DFT results

When monoclinic AuAgPd2In2 (space group Cm) is calculated with PET-MAD-S 1.6 (machine-learned potential), the volume is 18 Å³/atom.

We ran DFT (LDA) on tetragonal CdSnTe2 (space group P4/mmm) and found that its volume is 28 Å³/atom.

We ran hybrid DFT (HSE06) on orthorhombic NbPb2 (space group Fddd) and found that its volume is 24 Å³/atom.

When orthorhombic TaNbSbO7F (space group Amm2) is calculated with SevenNet-0+D3(BJ) (machine-learned potential), the volume is 12 Å³/atom.

We ran DFT (r2SCAN) on monoclinic AuCuF6 (space group P2_1/c) and found that its volume is 14 Å³/atom.

We ran DFT-PBEsol on monoclinic InAl5Sb6 (space group Pm) and found that its volume is 30 Å³/atom.

We ran DFT (r2SCAN) on Ga5P4Sb (space group I-4) and found that its volume is 22 Å³/atom.

We ran PET-MAD-S 1.6 (machine-learned potential) on tetragonal Cs2CaMgBi2 (space group P-4m2) and found that its volume is 42 Å³/atom.

We ran PET-OMat-S (machine-learned potential) on TiWPt2Si4 (space group P2/m) and found that its volume is 15 Å³/atom.

When Cu2GeSe3 (space group Cmc21) is calculated with DFT-PBEsol, the volume is 21 Å³/atom. Experimentally, Cu2GeSe3 (Cc) has a volume of 21.48 Å³/atom (293 K, diffraction).

We ran SevenNet-l3i5+D3(BJ) (machine-learned potential) on monoclinic USbAsO6 (space group Cm) and found that its volume is 14 Å³/atom.

When hexagonal CaO (burnt lime) (space group P6_3/mmc) is calculated with DFT (LDA), the volume is 16 Å³/atom. In experiments on CaO (Fm-3m), the volume is 13.95 Å³/atom (298 K, diffraction).